| Crystal | Space group | Case | Method | Volume [Å3/atom] | experimental value |
|---|---|---|---|---|---|
| hexagonal Hf₂BCl₂ | P6₃/mmc, #194 | - | r²SCAN+rVV10 | 19.1 | - |
| orthorhombic Hf₂O₅CF₂ | Amm2, #38 | - | HSE | 17.0 | - |
| trigonal InCaTeI₂ | P3̄m1, #164 | - | r²SCAN+rVV10 | 38.3 | - |
| tetragonal CdK₂Ge₂F₁₂ | I4̄, #82 | - | r²SCAN | 16.5 | - |
| NaOH | Cmcm | - | r²SCAN | 9.5 | NaOH (P21/m): volume 10.98 Å³/atom (diffraction) |
| Bi3Se4 | R-3m | - | r²SCAN | 30.2 | volume 29.67 Å³/atom (diffraction) |
| MnP-type PdSi | Pnma | - | r²SCAN | 14.8 | volume 14.65 Å³/atom (diffraction) |
| In6Te5Se4 | P31m | - | GGA-PBE | 34.0 | - |
| triclinic NaBP₂O₇ | P1̄, #2 | - | r²SCAN+rVV10 | 12.6 | - |
| orthorhombic LaPbBaF₇ | Imm2, #44 | - | r²SCAN | 16.0 | - |
| AgGaSeS | I212121 | - | HSE | 23.4 | - |
| orthorhombic BeICl | Cmmm, #65 | - | r²SCAN+rVV10 | 27.6 | - |
| cubic Tc₂HfPa | Fm3̄m, #225 | - | r²SCAN | 18.7 | - |
| tetragonal PdRhH₂ | P4/nmm, #129 | - | GGA-PBEsol | 8.2 | - |
| monoclinic CrNi₂LiO₄ | P2/m, #10 | - | r²SCAN+U | 8.8 | - |
| monoclinic KP₂ | P2₁/m, #11 | non-spin-polarized | r²SCAN+rVV10 | 29.9 | - |
| Hf3IrAu2Al3 | P3m1 | - | r²SCAN | 17.5 | - |
| monoclinic ScCuCl₄ | Pc, #7 | - | r²SCAN+D4 | 23.2 | - |
| K3MgGa8 | I-4m2 | - | GGA-PBEsol | 24.9 | - |
| orthorhombic HgPdBa₂ | Amm2, #38 | - | r²SCAN | 34.9 | - |
| rhombohedral OsCo₃Sb₁₂ | R3̄, #148 | - | r²SCAN | 23.8 | - |
| Tc3IrSi4 | R3 | - | r²SCAN | 13.4 | - |
| LiWO3(OH) | P-1 | - | r²SCAN | 11.6 | - |
| orthorhombic LiNaSe | Pnma, #62 | - | GGA-PBE | 19.9 | - |